FeInO<sub>5</sub>Sr<sub>2</sub> (Ima2) by r2SCAN => theoretical gap between filled and empty bands at the mesh's k-points, which can be wider than the band gap (0 if under 0.1 eV) 1.08 eV
O<sub>4</sub>TaW (P-6m2) by rVV10 => density of states within about 0.2 eV of the Fermi level 0.506 states/eV per atom
ordered Ge<sub>0.5</sub>Sn<sub>0.5</sub>O (P4mm) by rev-vdW-DF2 => volume 16.0 Å³/atom
1T-PdTe<sub>2</sub>, in the NiTe<sub>2</sub> lattice by r2SCAN => density of states within about 0.2 eV of the Fermi level 0.460 states/eV per atom
BC<sub>2</sub>P (Pmm2) by GW (G0W0 from PBE) => theoretical smallest direct gap 1.685 eV
C<sub>4</sub>HfSi<sub>3</sub> (R3m) by GFN1-xTB (tight binding) => volume 12.5 Å³/atom
delafossite CuO<sub>2</sub>Rh, [0001]–[1-100] shear strain: +2.25% by PBEsol (remark: without LO-TO splitting) => top optical phonon 687 cm-1
Eu<sub>2</sub>Ga<sub>9</sub>Ir<sub>3</sub> (Cmcm) by PBE+U => theoretical gap between filled and empty bands at the mesh's k-points, which can be wider than the band gap (0 if under 0.1 eV) 0.00 eV
ordered Ga<sub>0.5</sub>Al<sub>0.5</sub>P (R3m) by LDA => volume 19.9 Å³/atom
ordered Cd<sub>0.5</sub>Hg<sub>0.5</sub>Se (P3m1) by PBEsol => energy of formation -0.37 eV/atom
2H-AgNiO<sub>2</sub> (P6<sub>3</sub>/mmc) by PBE => volume 11.7 Å³/atom; vs experiment: AgNiO2 (R-3m): volume = 11.45 Å³/atom (diffraction)
AgAlCu<sub>2</sub> (P-6m2) by PET-OMat-S (machine-learned potential) => volume 14.2 Å³/atom
ordered InP<sub>0.8</sub>Sb<sub>0.2</sub> (R3m), +1% isotropic strain within the (11-20) plane by GFN1-xTB (tight binding) => volume 28.1 Å³/atom
KBiS2 (Imma) by MACE-MPA-0+D3(BJ) (machine-learned potential) => energy of formation -0.83 eV/atom
Br<sub>2</sub>V (P-3m1) by PBE+D3(BJ) (remark: not the ground state; doubtful) => hole mass (harmonic mean over directions) 2.926 m_e
ordered Si<sub>0.5</sub>Ge<sub>0.4</sub>Sn<sub>0.1</sub> (R3m), -0.8% isotropic strain within the (0001) plane by PBE => density of states within about 0.2 eV of the Fermi level 0.093 states/eV per atom, energy relative to the unstrained cell 1.588 meV/atom, mean in-plane stress, positive in tension -1.263 GPa